MoWGeSi3 (Amm2) was studied in PET-OMat-S (machine-learned potential), where its mean atomic volume equals 14.0 A^3/atom.

rutile NiF2 (P42/mnm) was studied in AM05 (remark: doubtful), where its mean atomic volume equals 10.7 A^3/atom. In experiments on it, the volume is 11.11 Å³/atom (diffraction).

Ba3CdTa2O9 (barium cadmium tantalum oxide) (P-3m1) was studied in SevenNet-0 (machine-learned potential), where its mean atomic volume equals 15.1 A^3/atom.

MnVO4 (P21/c) (+1.6% biaxial strain in the (010) plane) was studied in MACE-MPA-0 (machine-learned potential), where its mean atomic volume equals 10.8 A^3/atom.

Within GGA-PBEsol, ZnMgSSe (P3m1) (+2.4% isotropic strain within the (0001) plane) (remark: without LO-TO splitting) is found to have a highest optical phonon frequency at Γ of 334 cm^-1.

Within PBE+D3, PbGeCS (P3m1) is found to have a calculated energy band gap of 0.00 eV.

ordered Hf0.375Zr0.625N (P3m1) was studied in r²SCAN, where its length of lattice vector a equals 3.166 Å, its cell parameter along the c axis equals 21.85 Å, its mass per unit volume equals 9.661 g/cc and its mean distance to the closest neighbouring atom equals 2.274 Å.

intermetallic Cu2In5 (I4/mmm) was studied in GGA-PBE, where its DOS within ~0.2 eV of EF equals 0.446 states/eV per atom.

NaBiS2 (sodium bismuth sulfide) (Cccm) was studied in GGA-PBEsol (remark: doubtful), where its conduction-band effective mass equals 0.20 mₑ.

Mg2GeO4 (Fd-3m) (+2% biaxial strain in the (110) plane, other dimensions held) was studied in LDA (remark: doubtful), where its hole conductivity effective mass (directional harmonic mean) equals 0.933 mₑ.

Within GGA-PBEsol, ScInGa2O6 (scandium indium gallium oxide) (P3m1) (+1% isotropic strain within the (0001) plane) (remark: doubtful) is found to have a hole conductivity effective mass (directional harmonic mean) of 0.653 mₑ.

Within GGA-PBE, VMnN (I41md) (+3% uniaxial strain along [100]) (remark: doubtful) is found to have a mean atomic volume of 10.3 A^3/atom.